At the LDA level, a Pt dopant on a Co site in full-Heusler Co2FeAl (1 in every 16 substituted) shows a total magnetic moment per cell of 39.55 μB and a largest single-site spin moment (m_max) of 2.635 μB. According to r²SCAN, the (10-10) surface of Sc6RuP2 (P-62m) (18.5 Å film) has a D(E) averaged from about 0.2 eV below to about 0.2 eV above E_F of 0.963 states/eV per atom. According to EV93, trigonal sodium strontium tantalum oxide (NaSr2Ta3O9) (P-3m1, no. 164) has a D(E) averaged from about 0.4 eV below to about 0.4 eV above E_F of 0.198 states/eV per atom. At the optB88-vdW level, a neutral Ni vacancy defect (next to 9 Ni and 1 P) in monoclinic lanthanum nickel phosphide (LaNi8P2) (C2/m, no. 12) (cell size N_atoms = 33) shows a D(E) averaged from about 0.4 eV below to about 0.4 eV above E_F of 0.770 states/eV per atom. According to HISS, monoclinic Ca2Cu2Sn intermetallic (C2/c, no. 15) has a D(E) averaged from about 0.4 eV below to about 0.4 eV above E_F of 0.241 states/eV per atom. According to r²SCAN, a Ga dopant on an Ag site in cubic PtAg3 intermetallic (Pm-3m, no. 221) (1 in every 24 substituted) has a D(E) averaged from about 0.4 eV below to about 0.4 eV above E_F of 0.243 states/eV per atom. At the DD-PBE0 level, Cd2Zn4STe5 (P1) shows a computed maximum bandgap in the neighbourhood of the Fermi energy of 1.559 eV and a computed energy gap between occupied and unoccupied states of 1.559 eV. At the r²SCAN level, Sb substituting for Co in Co (Fm-3m) (1 in 27) shows a D(E) averaged from about 0.4 eV below to about 0.4 eV above E_F of 0.796 states/eV per atom, a DOS spin polarization near E_F of -65.69 %, a total magnetic moment per cell of 47.18 μB and a largest single-site spin moment (m_max) of 1.957 μB. At the HSE06 level, tetragonal Sc2MnPd9 intermetallic (P4/mmm, no. 123) shows a D(E) averaged from about 0.4 eV below to about 0.4 eV above E_F of 0.502 states/eV per atom, a DOS spin polarization near E_F of -12.66 % and a largest single-site spin moment (m_max) of 4.485 μB. According to r²SCAN+SOC, a neutral Ag vacancy defect (site 5 of 7) in orthorhombic AuAg14Bi intermetallic (Amm2, no. 38) (cell size N_atoms = 32) has a D(E) averaged from about 0.4 eV below to about 0.4 eV above E_F of 0.291 states/eV per atom. At the GGA-PBEsol level, a Sb dopant on a Bi site in monoclinic nickel platinum bismuth oxide (NiPtBi2O8) (P2/m, no. 10) (1 in every 4 substituted) shows a D(E) averaged from about 0.4 eV below to about 0.4 eV above E_F of 0.340 states/eV per atom, a DOS spin polarization near E_F of -7.69 %, a total magnetic moment per cell of 2.572 μB and a largest single-site spin moment (m_max) of 0.961 μB. At the r²SCAN level, the (010) surface plane of orthorhombic rubidium copper vanadium sulfide (Rb2CuVS4) (Fddd, no. 70) (16.6 Å thin film) shows a VBM depth below vacuum of 4.43 eV. In experiments on undoped LuVO4 (I41/amd), the band gap is 3.87 eV (luminescence excitation spectra). At the DSH level, a W dopant on a Lu site in zircon-type lutetium orthovanadate (25% W substitution) (remark: doubtful) shows a computed maximum bandgap in the neighbourhood of the Fermi energy of 2.792 eV. According to r²SCAN, W substituting for Mo in Ta4Mo2RuCo (R-3m) (1 in 8) has a D(E) averaged from about 0.4 eV below to about 0.4 eV above E_F of 0.400 states/eV per atom, a DOS spin polarization near E_F of 25.87 %, a total magnetic moment per cell of 5.067 μB and a largest single-site spin moment (m_max) of 1.543 μB. At the GGA-PBEsol level, tetragonal Sc5RhAg4 intermetallic (P4/mmm, no. 123) shows a volume of 18.7 Å³ per atom. According to rSCAN, a neutral Sn vacancy defect in orthorhombic tin germanide (SnGe3) (Cmcm, no. 63) (germanium-rich, 32 atoms/cell) (remark: doubtful: it includes the strain energy of another functional's geometry) has a formation energy E_f of 2.83 eV. According to optB86b-vdW, a S dopant on a Se site (site 2 of 3) in a sheet of Hf2PtSe3Te3 (1 in every 9 substituted) (remark: doubtful) has an E_vac − E_CBM of 4.59 eV. At the PBEsol+SOC level, orthorhombic manganese tungsten iron boride (MnWFeB2) (Cmmm, no. 65) shows a net magnetization of 0.42 Bohr magnetons per atom. At the HSE06 level, Nb3B4 (Immm) shows a D(E) averaged from about 0.2 eV below to about 0.2 eV above E_F of 0.253 states/eV per atom. According to MGGAC, an Ag dopant on a Sr site in orthorhombic perovskite strontium stannate (Pnma, no. 62) (1 in every 8 substituted) has a total magnetic moment per cell of 1.029 μB and a largest single-site spin moment (m_max) of 0.418 μB. At the r²SCAN0 level, SrCa5Se6 (P-62m) (remark: doubtful: it includes the strain energy of another functional's geometry) shows an excess enthalpy over a mechanical mixture of P63/mmc CaSe and P63/mmc SrSe of 6.685 meV/atom. According to GGA-PBEsol, a Sb dopant on a Sn site in tetragonal titanium tin telluride (TiSnTe4) (I-4, no. 82) (1 in every 5 substituted) has a substitution energy of 0.60 eV. According to BLYP, the (100) surface plane of orthorhombic zirconium molybdenum silicide (ZrMoSi) (Pnma, no. 62) (13.9 Å thin film) has a D(E) averaged from about 0.2 eV below to about 0.2 eV above E_F of 0.594 states/eV per atom. At the GGA-PBEsol level, Ti2TaNb3Mn6 (I4mm) (remark: doubtful) shows a net magnetization of 0.04 Bohr magnetons per atom. According to GGA-PBEsol, the (100) surface plane of tetragonal Pt2AgZn2 intermetallic (P4/mbm, no. 127) (3.7 Å thin film) has a D(E) averaged from about 0.2 eV below to about 0.2 eV above E_F of 0.373 states/eV per atom. According to HSE06, a neutral Mg vacancy defect (site 3 of 5) in tetragonal Mg14AgIn intermetallic (P4/mmm, no. 123) (cell size N_atoms = 32) has a D(E) averaged from about 0.4 eV below to about 0.4 eV above E_F of 0.386 states/eV per atom. At the r²SCAN+D3(BJ)-ATM level, the monoclinic wolframite scandium niobate (010) surface (5.7 Å thin film) shows an E_vac − E_CBM of 3.73 eV. According to r²SCAN, the (11-20) surface plane of rhombohedral Ni3Ag3Sn2 intermetallic (R-3m, no. 166) (4.3 Å thin film) has a surface energy of 1.02 J/m2. According to mBEEF, a neutral F interstitial in KCdBiCl6 (P312) (27-atom cell) has a computed maximum bandgap in the neighbourhood of the Fermi energy of 2.845 eV and a computed energy gap between occupied and unoccupied states of 1.493 eV. At the GGA-PBEsol level, a Cu dopant on a Ge site in thortveitite-type scandium pyrogermanate (16.7% Cu substitution) shows a total magnetic moment per cell of 1 μB and a largest single-site spin moment (m_max) of 0.333 μB. At the LDA level, the (11-20) surface of ZnNbF6 (P312) (12.5 Å film) shows a D(E) averaged from about 0.2 eV below to about 0.2 eV above E_F of 1.177 states/eV per atom. At the r²SCAN level, triclinic In3Ga4PAs6 (P1, no. 1) shows a computed maximum bandgap in the neighbourhood of the Fermi energy of 0.542 eV and a computed energy gap between occupied and unoccupied states of 0.542 eV.